Simulation summary

At the DFT (PBE) level, Al2AsP in P3m1, No. 156 (+3% biaxial strain in the (10-10) plane) shows an atomic volume of 23 Å³ per atom.
At the vdW-DF-C09 level, BaReO3 in P6_3mc, No. 186 shows an atomic volume of 15 Å³ per atom.
At the SevenNet-0 (machine-learned potential) level, In3Ga2P3As2 in R3m, No. 160 (at 1 GPa) shows an atomic volume of 25 Å³ per atom.
According to GFN1-xTB (tight binding), Ga4PN3 in P-43m has an atomic volume of 15 Å³ per atom.
According to RPBE, SnGe in P63mc has an atomic volume of 31 Å³ per atom.
At the AM05 level, rock-salt ZrN in Fm-3m, No. 225 shows an atomic volume of 12 Å³ per atom. In the lab, it shows a volume of 11.99 Å³/atom (diffraction).
According to PET-MAD-S 1.6 (machine-learned potential), TiNbSi2 in P4/mmm has an atomic volume of 17 Å³ per atom.
According to DFT (PBE), ScHf5 in P-62m, No. 189 (at 4 GPa) has an atomic volume of 22 Å³ per atom.
According to DFT (PBEsol), HfVSe4 in R-3m, No. 166 has an atomic volume of 21 Å³ per atom.
According to DFT (PBE), PbZnS2 in R-3m, No. 166 (at 4 GPa) has an atomic volume of 20 Å³ per atom.
According to r2SCAN+D3(BJ), InAl2BN4 in Amm2, No. 38 has an atomic volume of 14 Å³ per atom.
At the AM05 level, Sr2NbZrO6 in P4/mmm, No. 123 (at 10 GPa) shows an atomic volume of 13 Å³ per atom.